Simulation summary

## barium chromate(VI) (I4_1/a)
PET-MAD-S 1.6 (machine-learned potential) results
average volume per atom: 15.6 Å3/atom
measured: BaCrO4 (Pnma): volume 15.38 Å³/atom (diffraction)

## V11Ru(001) surface (Immm), 12.5 Å film
r²SCAN+SOC results
DOS within ~0.2 eV of EF: 1.259 states/eV per atom

## chalcopyrite CGSe(110) surface (I-42d), 5.9 Å film
PET-MAD-S 1.6 (machine-learned potential) results
surface energy σ: 0.42 J/m²

## Pt2Au, thin film exposing the (0001) face, about 14 Å thick ({111} on the underlying cubic axes), with Ni for the outermost Pt
DFT (PBEsol) results
DOS within ~0.2 eV of EF: 1.732 states/eV per atom
near-EF spin polarization: -61.19 %
maximum local spin moment: 0.715 μB

## Mg7BeC16 (Immm), middle pair
hybrid DFT (HSE06) results
computed maximum bandgap in the neighbourhood of the Fermi energy: 3.699 eV
computed HOMO-LUMO energy gap ΔEHL: 3.699 eV
defect–defect interaction energy (negative if attractive): -0.277 eV

## Be2SiGePSbAs2 (P1)
DFT (PBEsol) results
energy relative to the composition-weighted average of Be2Ge2PSbAs2 and Be2Si2PSbAs2 in their P1 forms: -1.534 meV atom⁻¹

## Ga5N2P2Sb (R3m)
PET-MAD-S 1.6 (machine-learned potential) results
bulk modulus B: 89 GPa

## PtZn3(100) surface (I4/mmm), 7.5 Å film
r²SCAN+SOC results
remark: doubtful: it includes the strain energy of another functional's geometry
surface energy σ: 1.49 J/m²